Simulation summary

## tetragonal K2SrTa2O7 (I4/mmm, no. 139), (001) surface plane
r²SCAN results
VBM depth below vacuum: 4.19 eV

## tetragonal CuAuInGaSe4 (I-4, no. 82)
HSE06+D3 results
calculated VBM–CBM gap: 0.69 eV

## MgSbF5 (P21/c)
r²SCAN results
mean atomic volume: 13.7 A^3/atom

## tetragonal BaLa2ZnO5 (I4/mcm, no. 140)
an estimate of Ce³⁺'s light (r2SCAN+U ΔSCF and a learned potential's force constants) results
Ce(III) luminescence Stokes shift (est.): 0.34 eV
estimated FWHM of each of the two Ce³⁺ emission bands at 300 K: 241 meV

## monoclinic BiGa(BO3)2 (C2, no. 5), (111) surface plane
r²SCAN results
surface energy γ: 0.79 J/m^2

## Fe6GaB2 (Immm), interstitial Co
r²SCAN results
lattice volume expansion due to a single cobalt interstitial: 17.1 Å^3
change in total magnetic moment of the cell on adding one Co atom: 1.74 μB

## TlSe-type TlInSe2
HSE results
calculated VBM–CBM gap: 1.24 eV
measured: band gap = 1.22 eV (single crystal, 300 K, indirect)

## rock salt ZrN (Fm-3m, no. 225)
the RPA on formation and cohesion (on r2SCAN's orbitals) results
cohesive energy in the random-phase approximation: 7.20 eV/atom
measured: cohesive energy = 7.48 eV per atom (NaCl type)

## orthorhombic Ti3GeO8 (Cmmm, no. 65), neutral v_O
r²SCAN results
change in net magnetic moment per vacancy: 0.69 μB

## cubic Co4Al3Ge (Im-3m, no. 229)
r²SCAN results
mean atomic volume: 11.5 A^3/atom

## monoclinic Pt11GaGe24 (P2/m, no. 10)
r²SCAN results
compression modulus: 108 GPa

## cubic ordered Hg0.75Cd0.25Te (P-43m, no. 215), O_i
the study of a defect (r2SCAN+rVV10, against HSE06's band edges) results
energy of formation of the defect with the Fermi energy at the gap centre, in the growth limit that favours it: 1.49 eV
midgap interstitial formation energy E_form relative to the elemental phase: -0.32 eV

## monoclinic AgAlTeS (Cc, no. 9), (20-1) surface plane
r2SCAN+rVV10 results
surface energy γ: 0.53 J/m^2

## LaCuTeS (P21/c), (11-1) surface
r2SCAN+rVV10 results
VBM depth below vacuum: 4.77 eV

## Na2W2O7 (Cmc21)
HSE results
calculated VBM–CBM gap: 3.56 eV

## AlB2-type NbB2 (P6/mmm), (10-11) surface
r²SCAN results
work function φ: 4.36 eV
measured: NbB2 (P6/mmm): work function = 4.07 eV (298 K)

## hexagonal Zn2InGaO5 (P63/mmc, no. 194)
HSE results
calculated VBM–CBM gap: 3.07 eV
measured: band gap = 3.16 eV (powder, diffuse reflectance)

## tetragonal Ni6SiS2 (I4mm, no. 107)
r²SCAN results
net spin moment: 0.00 μ_B/atom

## InAlN2 (Pna21), interstitial Li
a hydrogen-like model (on r2SCAN's band mass) results
remark: a hydrogen-like estimate
donor ionisation energy (E_C − E_D): 0.03 eV
deepest defect energy level (above the VBM or below the CBM, whichever is closer): 0.03 eV

## monoclinic ScSiTe3 (P21/m, no. 11), (001) surface plane
r2SCAN+rVV10 results
surface energy γ: 0.15 J/m^2

## 4H-SnS2, Ga_Sn
r2SCAN+rVV10, against HSE06's band edges results
deepest defect energy level (above the VBM or below the CBM, whichever is closer): 0.82 eV
donor ionisation energy (E_C − E_D): 1.33 eV
acceptor transition level relative to the valence band maximum: 0.82 eV
classical capture barrier height in the configuration coordinate diagram: 0.42 eV
acceptor PL peak energy: 0.95 eV

## tetragonal Cu7In8GeTe16 (I-4, no. 82), no spin
HSEsol results
calculated VBM–CBM gap: 0.00 eV

## AlAs
r2SCANh results
calculated minimum direct band gap: 3.15 eV
calculated electronic band gap E_g with SOC included: 2.16 eV
ρ: 3.71 g/cc
E_compound − E_competing phases: -656 meV per atom
measured: smallest direct gap = 3.13 eV, band gap = 2.17 eV (298 K), density = 3.7 g/cm³

## monoclinic CsCuPtSe5 (P21/m, no. 11)
HSE results
calculated minimum direct band gap: 2.06 eV

## monoclinic Al2Se3 (Cc, no. 9), (110) surface plane
r²SCAN results
remark: may be polar
surface energy γ: 0.44 J/m^2

## tetragonal NdCo4Sn6 (I-42m, no. 121)
r2SCAN+rVV10 results
remark: 4f moments left out
maximum local magnetic moment: 0.58 μB
saturation magnetization: 0.11 T
abs((N_↑ − N_↓)/(N_↑ + N_↓)) at E_F: 15 %
energy by which FM order is favored over the best competing order: 11 meV per magnetic atom

## monoclinic Pb7MgTi12O32 (Cm, no. 8), (001) surface plane
r2SCAN+rVV10 results
surface energy γ: 0.30 J/m^2

## CsAuSiSe3 (C2/m)
r2SCAN+rVV10 results
ΔE_f: -0.76 eV/atom

## trigonal InSnSb (P3m1, no. 156), (01-12) surface plane
RPBE results
remark: perhaps lowered by a distortion
surface energy γ: 0.20 J/m^2

## Ag4CdGe2S7 (Cc), neutral Ag vacancy
r²SCAN results
change in net magnetic moment per vacancy: 0.00 μB

## FeNbO4 (C2/m), (001) surface
r2SCAN+rVV10 results
EA (semi-local DFT): 4.71 eV
ionization energy (IE) calculated with a semilocal XC functional: 6.54 eV

## monoclinic AlNbO4, neutral v_O, O-rich
r²SCAN results
formation enthalpy: 6.01 eV